{"formula": "ZrO2", "sg": "P42/nmc", "xc": "revPBE", "remark": "doubtful", "hole conductivity effective mass (directional harmonic mean) [m_e]": 1.539}
{"formula": "hcp Co", "sg": "P6_3/mmc, No. 194", "case": "biaxially strained by -1% in the (0001) plane", "xc": "GGA-PBEsol", "net magnetic moment μ [Bohr magnetons per atom]": 1.56, "experiment": "unstrained Co (P63/mmc): saturation moment per atom 1.715 μB (single crystal, Magnetic balance from -183 degC up)"}
{"formula": "Li2CaSiO4", "sg": "I-42m, No. 121", "xc": "SevenNet-0 (machine-learned potential)", "volume [Å³ per atom]": 10.6, "experiment": "volume 10.33 Å³/atom (diffraction)"}
{"formula": "Hf2Zr3Ti3N8", "sg": "P2/m, No. 10", "case": "biaxially strained by -3% in the (001) plane", "xc": "vdW-DF-cx", "volume [Å³ per atom]": 10.4}
{"formula": "TiNi", "sg": "R-3m, No. 166", "case": "at p = 9 GPa", "xc": "TPSS", "computed E_gap [eV]": 0.00, "experiment": "TiNi (austenite, Pm-3m) at ambient pressure: band gap 0 eV (metallic, no gap)"}
{"formula": "AuCu3-type YSn3", "case": "-2.4% uniaxial strain parallel to [111]", "xc": "optB88-vdW", "computed E_gap [eV]": 0.00}
{"formula": "Al3In", "sg": "Pm-3m", "case": "+1.5% biaxial strain in the (111) plane, other dimensions held", "xc": "GGA-PBE", "remark": "doubtful", "total energy per atom referenced to zero strain [meV atom⁻¹]": 3.659}
{"formula": "hexagonal InGaO3", "sg": "P63/mmc", "xc": "HSE", "computed minimum direct band gap [eV]": 3.463, "experiment": "InGaO3 (β-Ga2O3 type, C2/m): band gap 3.3 eV (approximate)"}
{"formula": "Cu2InAlO4", "sg": "P2/m, No. 10", "xc": "r²SCAN", "E_f [eV atom⁻¹]": -1.78}
{"formula": "Pb2SSe", "sg": "R3m", "xc": "GGA-PBE", "density [g/cm3]": 5.859, "mean NN distance [Å]": 2.835, "⟨d⟩ from the Pb site to its 4 NNs [Å]": 2.957}
{"formula": "calcite-type VBO3", "sg": "R-3c, No. 167", "xc": "SCAN", "largest on-site spin moment [Bohr magnetons]": 1.899}
{"formula": "InSe", "case": "two-dimensional structure", "xc": "HSE06@PBE", "ionization potential [eV]": 5.79}
{"formula": "HfZr2TiO8", "sg": "I-4, No. 82", "xc": "SevenNet-0 (machine-learned potential)", "volume [Å³ per atom]": 11.3}
{"formula": "ZrSiC2", "sg": "R3m", "xc": "r²SCAN", "hole conductivity effective mass (directional harmonic mean) [m_e]": 0.819}
{"formula": "Sr6N2BiP", "sg": "Fm-3m, No. 225", "xc": "r²SCAN", "computed minimum direct band gap [eV]": 0.701}
{"formula": "Na3Fe2NiO6", "sg": "C2/m, No. 12", "xc": "PBE+U", "volume [Å³ per atom]": 10.8}
{"formula": "Rb4RhAuC4", "sg": "P-3m1, No. 164", "xc": "MACE-MPA-0 (machine-learned potential)", "remark": "without LO-TO splitting", "highest phonon wavenumber at q = 0 (without LO–TO splitting) [cm⁻¹]": 1735}
{"formula": "CoCdZn4O6", "sg": "R3", "xc": "WC", "E_f [eV atom⁻¹]": -1.37}
{"formula": "Gd2CuO4", "sg": "I4/mmm, No. 139", "xc": "PW91", "remark": "doubtful", "electronic density of states near the Fermi level (within about 0.2 eV) [states/eV per atom]": 0.105, "DOS spin polarization near EF [%]": 9.65}
{"formula": "MgCu2ZnO4", "sg": "Pmmm, No. 47", "xc": "MACE-MPA-0 (machine-learned potential)", "bulk elastic modulus [GPa]": 171}
{"formula": "AuCuSnBi", "sg": "P3m1", "xc": "GGA-PBE", "electronic density of states near the Fermi level (within about 0.2 eV) [states/eV per atom]": 0.450, "avg. Fermi velocity vF [10⁵ m/s]": 7.751, "Drude ħω_p (rms average over x, y and z) [eV]": 7.224, "Drude plasma frequency for light polarized in the basal plane [eV]": 7.655, "c-axis Drude plasma frequency [eV]": 6.274, "direction-averaged ρλ [10⁻¹⁶ Ω m²]": 10.31}
{"formula": "niccolite (NiAs)", "case": "at p = 2.5 GPa", "xc": "PET-OMat-S (machine-learned potential)", "volume [Å³ per atom]": 14.1, "experiment": "NiAs (P63/mmc) at ambient pressure: volume 14.07 Å³/atom (diffraction)"}
{"formula": "CaSnS3", "sg": "R3m", "xc": "PET-OMat-S (machine-learned potential)", "stiffness matrix element C11 [GPa]": 60.29, "stiffness matrix element C12 [GPa]": 54.09, "stiffness matrix element C13 [GPa]": 26.85, "stiffness matrix element C33 [GPa]": 51.25, "stiffness matrix element C44 [GPa]": -9.28}
{"formula": "Lu2Sn2O7", "sg": "Fd-3m, No. 227", "xc": "GGA-PBEsol", "lattice parameter a [Å]": 10.25, "density [g/cm3]": 8.631, "mean NN distance [Å]": 2.096, "experiment": "a = 10.294 Å (pyrochlore)"}
{"formula": "Sr2PtSO6", "sg": "C2/m, No. 12", "xc": "GGA-PBE", "volume [Å³ per atom]": 14.7}
{"formula": "K2BaSnO4", "sg": "C2/m, No. 12", "case": "biaxially strained by +1.2% in the (100) plane", "xc": "GGA-PBEsol", "total energy per atom referenced to zero strain [meV atom⁻¹]": 2.107, "mean in-plane normal stress in the tension-positive convention [GPa]": 1.757}
{"formula": "Y3Ga2Al3N8", "sg": "Cm, No. 8", "xc": "GGA-PBEsol", "E_f [eV atom⁻¹]": -1.07}
{"formula": "Sn4SSe2Te", "sg": "Cm, No. 8", "xc": "HSE06@PBE", "remark": "doubtful: the gap is so narrow that the bands may be crossed or inverted", "computed minimum direct band gap [eV]": 0.189}
{"formula": "Ta3NbO10", "sg": "Cm, No. 8", "case": "biaxially strained by -0.75% in the (100) plane", "xc": "PET-OMat-S (machine-learned potential)", "total energy per atom referenced to zero strain [meV atom⁻¹]": 1.770, "mean in-plane normal stress in the tension-positive convention [GPa]": -2.436}
{"formula": "GeSi2", "sg": "P3m1, No. 156", "case": "+2% uniaxial strain parallel to [0001]", "xc": "r²SCAN", "volume [Å³ per atom]": 21.2}
{"formula": "Heusler TiCo2Mn", "case": "shear strain of +3.6% between the [110] and [001] directions", "xc": "rSCAN", "remark": "doubtful", "net magnetic moment μ [Bohr magnetons per atom]": 1.26}
{"formula": "AgAsNF", "sg": "R3m", "xc": "PW91", "CBM effective mass [m_e]": 0.34}